Computed values

PET-OMat-S (machine-learned potential) gives a neutral Si-on-Ge antisite (site 4 of 5) in orthorhombic SiGe (Imm2, orthorhombic) (Ge-rich environment, 50 atoms per supercell) a ΔE_f of -0.07 eV.
DFT-PBE predicts that a (110) slab of L10 FePd (thickness t = 11.5 Å) has an electron work function of 4.53 eV.
r²SCAN+D3(BJ) predicts that monoclinic BiSb3Se3Te3 (Pm, monoclinic) (remark: doubtful: the gap is so narrow that the bands may be inverted) has a hole conductivity effective mass (directional harmonic mean) of 0.170 m₀.
DFT-PBE predicts that monoclinic BaAu2PbO4 (C2/m, monoclinic) has a lattice constant a of 12.43 angstrom, a unit-cell parameter b of 3.806 angstrom, a cell length c of 6.951 angstrom, a mass density of 8.236 g/cm3, a mean nearest-neighbour distance of 2.105 angstrom and a β angle of the conventional unit cell of 100.2 °.
rSCAN gives rhombohedral SrNb3C6 (R3m, rhombohedral) (remark: doubtful: it includes the strain energy of another functional's geometry) an E_f of 0.01 eV/atom.
DFT-PBEsol predicts that a (010) slab of orthorhombic PbCrO4 (Cmmm, orthorhombic) (thickness t = 13.4 Å) has a density of states within about 0.2 eV of the Fermi energy of 0.419 states/eV per atom, a spin polarization near E_F of 86.50 % and a max. atomic spin moment m_s of 1.674 Bohr magnetons.
DFT-PBE predicts that a (11-20) slab of rhombohedral Li3InGa (R3m, rhombohedral) (thickness t = 9.0 Å) has an electron work function of 3.49 eV.
PBE0@PBE predicts that the (001) surface of GeSiO4 (P-421m) (11.1 Å film) has a calculated E_gap of 3.77 eV.
DFT-PBEsol gives the neutral Sc self-interstitial in rock-salt ScP (32 atoms/cell) a maximum host-atom displacement Δr_max of 0.371 angstrom.
PBEsol+D3(BJ) gives a free-standing 2D crystal of monoclinic BiSb3Se6 (Cm, monoclinic) (layer count 1) a valence band maximum below the vacuum level of 5.38 eV.
DFT (LDA) gives a (110) slab of CsCl-type CsI (Pm-3m, cubic) (thickness t = 9.6 Å) a valence band maximum below the vacuum level of 5.07 eV. In the lab, CsI (Pm-3m) shows an ionisation energy of 6.4 eV (photoemission threshold).
LAK gives monoclinic In4GaAlAs6 (Cm, monoclinic) an average volume per atom of 27.8 Å^3/atom.
MACE-MPA-0 (machine-learned potential) gives a neutral Hf vacancy in tetragonal HfCoNiSi2 (I-4m2, tetragonal) (25-atom supercell, elemental reference states) a ΔE_f of 3.44 eV.
DFT (LDA) predicts that a (100) slab of tetragonal WGeSi (I4mm, tetragonal) (thickness t = 4.9 Å) has an electron work function of 5.03 eV.
WC gives a (100) slab of orthorhombic VCoSi (Pnma, orthorhombic) (thickness t = 11.8 Å) a calculated E_gap of 0.00 eV.
DFT-PBE predicts that hexagonal Ti2NCl (P-6m2, hexagonal) has a lattice constant a of 2.995 angstrom and a cell length c of 6.447 angstrom.
EAM (force field) gives tetragonal AgPt (P4/mmm, tetragonal) a bulk modulus B of 192 GPa.
EAM (force field) predicts that a (100) slab of tetragonal PdAg3 (I4/mmm, tetragonal) (thickness t = 10.3 Å) has a surface energy σ of 1.10 J m⁻².
rev-vdW-DF2 gives a free-standing 2D crystal of 1T-HfS2 (5 monolayers) a valence band maximum below the vacuum level of 6.45 eV.
revPBE+D3(BJ) gives a (110) slab of rock-salt SrS (Fm-3m, cubic) (thickness t = 4.2 Å) a valence band maximum below the vacuum level of 4.41 eV.
DFT-PBE gives a neutral Bi vacancy in orthorhombic SnBi (Imm2, orthorhombic) ((100)-oriented, in-plane biaxial strain of +2.4%, supercell size 32 atoms) a density of states within about 0.4 eV of the Fermi energy of 0.525 states/eV per atom.
DFT-PBEsol gives trigonal MgZnSSe (P3m1, trigonal) a lattice constant a of 4.001 angstrom, a cell length c of 6.499 angstrom, a mass density of 3.699 g/cm3, a mean nearest-neighbour distance of 2.383 angstrom and an average distance from Zn to its 4 nearest neighbors of 2.420 angstrom.
HSE06@PBE gives sphalerite ZnSe a calculated E_gap of 2.36 eV. In the lab, it shows a band gap of 2.82 eV.
DFT-PBEsol predicts that a (11-20) thin film of HfSiC2 (~10 Å thick, indexed on the ordered crystal's axes, outermost Hf replaced by Ti) has a valence band maximum below the vacuum level of 4.11 eV.
DFT (LDA) gives monoclinic ZrVS2Se2 (Pm, monoclinic) a density of states within about 0.2 eV of the Fermi energy of 0.538 states/eV per atom, a spin polarization near E_F of 65.66 % and a max. atomic spin moment m_s of 1.208 Bohr magnetons.
DFT-PBE gives the (110) surface of ZnTe (F-43m) (17.5 Å film) a valence band maximum below the vacuum level of 5.17 eV. Measurements on it find an ionisation energy of 5.76 eV ((110) face).
DFT-PBE predicts that a (11-20) slab of rhombohedral Pb3Sn2S4Se (R3m, rhombohedral) (thickness t = 6.4 Å) has a mean nearest-neighbour distance of 2.636 angstrom, a vertical distance between the film's topmost and bottommost nuclei of 4.190 angstrom and a shortest interatomic distance d_min of 2.421 angstrom.
PET-MAD-S 1.6+D3(BJ) (machine-learned potential) predicts that orthorhombic Sn2NBr (Pmn21, orthorhombic) (remark: without LO-TO splitting) has a top zone-centre optical mode of 469 cm^-1.
PET-OMat-S (machine-learned potential) predicts that a neutral S-on-Se antisite (next to 3 W) in TaWS2Se2 (P3m1) (24-atom cell, from the pure elements) (remark: doubtful: it includes the strain energy of another functional's geometry) has a ΔE_f of -0.41 eV.
r²SCAN+rVV10 predicts that a free-standing 2D crystal of 2H-MoTe2 (P63/mmc, hexagonal) (2 monolayers) has an electron affinity χ of 3.92 eV. Experimentally, MoTe2 (P63/mmc) has an electron affinity of 4.14 eV (film, 5.6 nm, UPS valence edge combined with the Tauc gap).
DFT-PBE gives fluorite-type CoSi2 (Fm-3m) a density of states within about 0.2 eV of the Fermi energy of 0.350 states/eV per atom and a Fermi-surface average of v_F of 7.389 10⁵ m/s.
DFT-PBEsol predicts that a (010) slab of wolframite-type ScTaO4 (thickness t = 5.7 Å) has a calculated E_gap of 4.10 eV.